DFT results

## In7AlN8 (Cm)
r2SCAN results
formation energy: -0.26 eV/atom

## CoNiAl$_{2}$ (Pm), +1.6% (001) biaxial strain
PBE results
magnetic moment per atom: 0.08 μB/atom

## Na$_{2}$Au$_{2}$TeSe (P4mm), at 1.5 GPa
PBEsol results
remark: without LO-TO splitting
highest phonon wavenumber at q = 0 (without LO–TO splitting): 186 cm^-1

## In$_{2}$S$_{2}$Se (P$\bar{3}$m1), keeping the Sc$_{2}$S$_{2}$Se lattice
HSE03 results
calculated VBM–CBM gap: 0.00 eV

## tantalum tungsten rhenium sulfide TaW2ReS8 (P2/m, #10)
r2SCAN+D3(BJ) results
formation energy: -0.73 eV/atom

## CdHgCl$_{4}$ (C2/m)
PBE+D3(BJ) results
average electron effective mass: 0.42 mₑ

## Ca$_{2}$ScTaO$_{6}$ (P4/mmm)
SevenNet-0 (machine-learned potential) results
remark: without LO-TO splitting
highest phonon wavenumber at q = 0 (without LO–TO splitting): 809 cm^-1

## La$_{3}$ReO$_{8}$ (Cmcm)
PET-OMat-S+D3(BJ) (machine-learned potential) results
V/N: 14.0 Å³ per atom
experiment: La3ReO8 (P21/m): volume 13.90 Å³/atom (diffraction)

## Al$_{4}$NP$_{3}$ (R3m)
WC results
calculated direct band gap: 0.340 eV

## RbKDy2S4 (C2/m)
PBE results
V/N: 27.1 Å³ per atom

## ZrPtS$_{4}$ (P2/m)
GW (G0W0 from PBE) results
remark: doubtful: the step to a band edge, which was taken from another method's bands, may not hold here
calculated direct band gap: 1.306 eV

## CsOs$_{2}$O$_{6}$ (Fd$\bar{3}$m), at 12 GPa
rev-vdW-DF2 results
V/N: 13.6 Å³ per atom

## TmGdFe$_{2}$Ni$_{8}$ (Pmm2)
PBE+U results
V/N: 13.8 Å³ per atom

## SnWO$_{5}$ (Cc), at 6 GPa
r2SCAN results
remark: doubtful
average electron effective mass: 1.39 mₑ

## La2MoFeGe2 (P-4m2)
PBE results
magnetic moment per atom: 0.30 μB/atom

## Hf2IrAgSn2 (R3m), +0.8% uniaxial strain along [1-100]
PET-OMat-S+D3(BJ) (machine-learned potential) results
energy difference ΔE with respect to the unstrained lattice: 0.595 meV atom⁻¹
axial stress under uniaxial loading (tensile positive): 1.119 GPa